Formula	Symmetry	System	Method	Remark	Result	lab value
CdMg4SSe4	Imm2	-	PBEsol	-	formation energy per atom -1.1 eV per atom	-
potassium fluorosilicate (K2SiF6)	Fm-3m	-0.5% biaxial strain in the (111) plane	LDA	-	E_strain 0.335 meV/atom; ⟨σ_∥⟩ (tension positive) -0.282 GPa	-
ZrTi3Si8 (zirconium titanium silicide)	Cm	-	PBEsol	-	electronic DOS in a window of about ±0.4 eV centered on the Fermi energy 0.278 states/eV per atom	-
B4NP2As	Amm2	at 4 GPa	PET-OMat-S (machine-learned potential)	-	mean atomic volume 11 A^3/atom	-
BaCaF4 (barium calcium fluoride)	R-3m	-	PBE+D3	-	conduction-band effective mass 0.51 m₀	-
CsRbTiCl6	F-43m	on the lattice of CsRbZrCl6	PBE	-	frequency of the lowest Γ-point optical mode (negative values denote imaginary frequencies) 16.87 cm^-1; orientationally averaged electronic relative permittivity ε_r,∞ 2.869; directionally averaged long-wavelength refractive index 1.694; Δn (n_e − n_o) 0.000	-
A15 Ta3Au	-	-3% biaxial strain in the (110) plane	EAM (force field)	-	E_strain 22.73 meV/atom; ⟨σ_∥⟩ (tension positive) -6.454 GPa	-
σ-Ni2P2O7	P21/c	+2% biaxial strain in the (001) plane	PBEsol	not the ground state	maximum distance from O to its first-shell neighbors 1.569 Å; out-of-plane strain normal to (001) -2.003 %	-
In3Cu5O4 (indium copper oxide)	C2/m	-	PBE	-	bulk elastic modulus 47 GPa	-
KBaZrNbO6	F-43m	+1.6% biaxial strain in the (001) plane, other dimensions held	SevenNet-0 (machine-learned potential)	-	E_strain 8.635 meV/atom; ⟨σ_∥⟩ (tension positive) 5.760 GPa	-
α-PbO2-type stannic oxide	Pbcn	-	PBEsol	-	Voigt–Reuss–Hill shear modulus 80.87 GPa; Hill-averaged Young's modulus 211.4 GPa; Hill-averaged Poisson ratio 0.307; v_L (polycrystal) 6.454 km/s; shear sound speed (polycrystalline) 3.406 km/s	SnO2 (P42/mnm): Young's modulus 230 GPa (typical, dense ceramic), Poisson's ratio 0.29 (298 K), longitudinal speed of sound 7.046 km/s (single crystal, Voigt-Reuss-Hill average of ultrasonic elastic constants); SnO2 (cassiterite (rutile structure), P42/mnm): shear modulus 101.8 GPa (298 K, isotropic average); SnO2 (rutile, P42/mnm): transverse speed of sound 3.84 km/s
L10 NiFe	P4/mmm	-	PBEsol	-	net magnetic moment μ 1.6 μB/atom	Fe0.5Ni0.5 (alloy, Fm-3m): saturation moment per atom 1.65 μB (magnetisation)
willemite-II silicon nitride	I-43d	-	PBE+D3(BJ)	doubtful	direction-averaged hole mass m_h (harmonic mean) 1.353 m₀	-
Mn2P	P-62m	spins ferromagnetic	revTPSS	-	spin polarization around the Fermi energy 53.49 %; maximum local spin moment 2.692 μ_B	Mn2P (hexagonal, P-62m): ordered moment 0.02 μB (for Mn, 4.2 K, Mn I site)
As1 Ga1 In1 Sb1	P3m1	-	PBE	-	electronic DOS in a window of about ±0.2 eV centered on the Fermi energy 0.109 states/eV per atom	-
Co2OTe	P3m1	+1.2% uniaxial strain along [11-20]	PBEsol	-	electronic DOS in a window of about ±0.2 eV centered on the Fermi energy 0.719 states/eV per atom; average Fermi velocity 1.858 10⁵ m/s; spin polarization around the Fermi energy -29.47 %; maximum local spin moment 2.072 μ_B; E_strain 0.443 meV/atom; axial stress under uniaxial loading (tensile positive) 0.780 GPa	-